First-principles data

Q: What does HISS give for an ultrathin sheet of BaBi2O4 (space group R-3m) (1 ML)?
A: The electron affinity χ is 1.2 eV.

Task: estimate the DFT (r2SCAN) result for the (10-10) surface of WMoRu6 (space group P-3m1) (9.4 Å film).
Answer: calculated band gap 0.0 eV

Task: estimate the DFT-PBEsol result for a slab model of the (010) surface of Hf3Pd2NiGaAl2 (thickness ≈ 12 Å, indexed as {10-10} in the underlying hexagonal cell, Cu substituted for the outermost Pd).
Answer: mean NN distance 2.574 Å, thickness d from the bottommost to the topmost atom 10.43 Å and nearest-neighbor distance between a substituted site and the rest of the film 2.644 Å

Task: estimate the DFT-PBEsol result for TiNbAu (space group P4/nmm) (remark: without LO-TO splitting).
Answer: highest optical phonon frequency at Γ 252 1/cm

Q: What does DFT-PBEsol give for Hf2ZrIrAu2Al3 (space group Amm2)?
A: The atomic volume is 18 Å^3/atom.

Task: estimate the LAK result for Cs2CaI3Cl (space group Immm) (remark: doubtful: it includes the strain energy of another functional's geometry).
Answer: E_form -2.1 eV atom⁻¹

Q: What does DFT (r2SCAN) give for Sr3Pd2Ge4 (space group C2/m)?
A: The lattice constant a is 12.07 Å, the unit-cell edge length b is 4.150 Å, the lattice constant c is 8.923 Å, the density is 5.743 g cm⁻³, the mean NN distance is 2.746 Å and the angle between the a and c axes of the conventional cell is 97.67 °.

Q: What does DFT (r2SCAN) give for a neutral F self-interstitial (F_i) in Na2RhF6 (space group P-31m) (27-atom cell, chemical potentials of the pure elements) (remark: doubtful)?
A: The E_form is 0.5 eV.

Task: estimate the DFT-PBEsol result for the (11-20) surface of TaFeB4 (space group P6/mmm) (4.6 Å film).
Answer: density of electronic states g(E) within roughly 0.2 eV on either side of the Fermi level 0.443 states/eV per atom, spin polarisation near the Fermi level -8.12 % and largest atomic spin magnetic moment 1.096 μ_B

Q: What does BEEF-vdW give for a neutral Li-on-Sb antisite in Rb2Li4SbBi (space group Pmm2) (32-atom cell)?
A: The total magnetization of the cell is 2 μ_B and the largest atomic spin magnetic moment is 0.025 μ_B.

Q: What does SOGGA give for a neutral Sr self-interstitial (Sr_i) in Sr6AuN (space group C2/m) (32-atom cell, chemical potentials of the pure elements) (remark: doubtful: it includes the strain energy of another functional's geometry)?
A: The E_form is 1.3 eV.

Task: estimate the LDA+U result for ilmenite nickel titanium oxide (remark: not the ground state).
Answer: largest atomic spin magnetic moment 1.711 μ_B
Experimentally, it has an ordered moment of 2.25 μB (powder, for Ni, neutron diffraction).